When orthorhombic Ca$_3$Bi$_2$O [Cmcm] is calculated with r2SCAN+rVV10, the incompressibility is 46 GPa.
We ran DFT-r2SCAN on LiBa3Sc2InAs2O5 [I-4m2] and found that its incompressibility is 78 GPa.
We ran DFT-r2SCAN on hexagonal VNiSi [P$\bar{6}$2m] and found that its incompressibility is 187 GPa.
We ran DFT-r2SCAN on TiCrIr2 [#139] and found that its incompressibility is 242 GPa.
We ran DFT-r2SCAN on La2Fe3Si4 [Cmcm] and found that its incompressibility is 98 GPa.
When monoclinic MnFeXeF$_8$ [P2/m] is calculated with r2SCAN+rVV10, the incompressibility is 20 GPa.
When orthorhombic Tc$_2$MnB [Cmcm] is calculated with DFT-r2SCAN, the incompressibility is 231 GPa.
We ran DFT-r2SCAN on monoclinic NbVO$_5$ [Cc] and found that its incompressibility is 118 GPa.
When monoclinic Nb$_2$N$_3$ [P2$_1$/c] (spin-unpolarized) is calculated with DFT-r2SCAN, the incompressibility is 323 GPa. As measured, Nb2N3 (Pnma) has a bulk modulus of 300 GPa (compression in a diamond anvil cell).
We ran DFT-r2SCAN on tetragonal LaFe$_4$Ga$_8$ [I4/mmm] and found that its incompressibility is 98 GPa.
We ran r2SCAN+rVV10 on hexagonal NaHgAs [P$\bar{6}$2m] and found that its incompressibility is 48 GPa.
When TaWCo4B2 [Amm2] is calculated with DFT-r2SCAN, the incompressibility is 280 GPa.
When AcTiO3 [Pm-3m] is calculated with DFT-r2SCAN, the incompressibility is 184 GPa.
We ran DFT-r2SCAN on monoclinic Ba$_4$Zn$_3$Fe$_2$Ge$_3$O$_{16}$ [P2$_1$] and found that its incompressibility is 75 GPa.
We ran DFT-r2SCAN on orthorhombic YMnC$_2$ [Amm2] and found that its incompressibility is 141 GPa.
When MoSi2N4 [R3m] is calculated with r2SCAN+rVV10, the incompressibility is 132 GPa.
When orthorhombic ZrTaCo$_2$ [Cmcm] is calculated with DFT-PBEsol, the incompressibility is 191 GPa.
When hexagonal YNiAs [P6$_3$/mmc] is calculated with DFT-r2SCAN, the incompressibility is 118 GPa.
When hexagonal Fe$_{24}$BP$_{11}$ [P$\bar{6}$2m] is calculated with DFT-r2SCAN, the incompressibility is 220 GPa.
We ran r2SCAN+rVV10 on orthorhombic SrY$_2$Te$_4$ [Cmcm] and found that its incompressibility is 45 GPa.
We ran DFT-r2SCAN on Fe2Ru3RhSn2 [Amm2] and found that its incompressibility is 182 GPa.
When tetragonal ScCd$_2$Sn [P4/mmm] is calculated with r2SCAN+rVV10, the incompressibility is 75 GPa.
We ran DFT-r2SCAN on Bi4IrO9 [P1] and found that its incompressibility is 77 GPa.
When Ti2Mn2FeSn [P-3m1] is calculated with DFT-r2SCAN, the incompressibility is 94 GPa.
When monoclinic Mg$_4$Hf$_4$V$_3$N$_{11}$ [C2/m] is calculated with DFT-r2SCAN, the incompressibility is 219 GPa.
When tetragonal ZnGa$_2$SiAs$_4$ [I$\bar{4}$2m] is calculated with DFT-r2SCAN, the incompressibility is 75 GPa.
When monoclinic ThZr$_3$Pt$_4$ [Cm] is calculated with DFT-r2SCAN, the incompressibility is 159 GPa.
When monoclinic Mg$_3$Fe$_{13}$V$_8$O$_{32}$ [C2/m] is calculated with DFT-r2SCAN, the incompressibility is 194 GPa.
We ran DFT-r2SCAN on rhombohedral Mg$_4$VO$_5$ [R$\bar{3}$m] and found that its incompressibility is 171 GPa.
When tetragonal Co$_4$Rh [I4/m] is calculated with DFT-r2SCAN, the incompressibility is 210 GPa.
We ran DFT-r2SCAN on rhombohedral Y$_4$Mn$_3$Ga$_4$Al [R3m] and found that its incompressibility is 72 GPa.
When orthorhombic TiCrGe [Pnma] is calculated with DFT-r2SCAN, the incompressibility is 116 GPa.